Calculated properties

## TlAlPAs [Pmm2]
PET-OMAD-S (machine-learned potential) results
lowest optical phonon at the zone centre (negative if imaginary): 59.42 cm⁻¹

## Ta$_2$VC$_3$ [P$\bar{6}$]
r²SCAN+rVV10 results
calculated band gap: 0.00 eV

## HfTi$_2$ZrO$_8$ [Pmm2], +5.4% shear strain between [010] and [001]
GGA-PBE results
calculated band gap: 2.08 eV

## Nb$_2$C [P$\bar{3}$m1], +2.4% biaxial strain in the (0001) plane, other dimensions held
r2SCAN meta-GGA results
calculated band gap: 0.00 eV
experimental value: unstrained NbC0.5 (alloy, orthorhombic): band gap 0 eV (a metal, no gap)

## MgZnSiO$_4$ [Imma], +1.6% biaxial strain in the (001) plane
GGA-PBEsol results
longest distance from Zn to its first shell of neighbours: 2.132 Å
strain normal to the (001) plane: -1.766 %

## In4GaAlSb6 [P3m1]
revTPSS results
remark: doubtful: it includes the strain energy of another functional's geometry
energy of formation: -0.02 eV per atom

## K$_2$PdCl$_4$ [P4/mmm], +0.75% biaxial strain in the (001) plane
GGA-PBEsol results
volume: 28.8 Å³ per atom
experimental value: unstrained K2PdCl4 (P4/mmm): volume 28.77 Å³/atom (diffraction)

## TiSi2O6 [C2]
GGA-PBE results
mean distance from the Ti site to its 4 nearest neighbours: 1.815 Å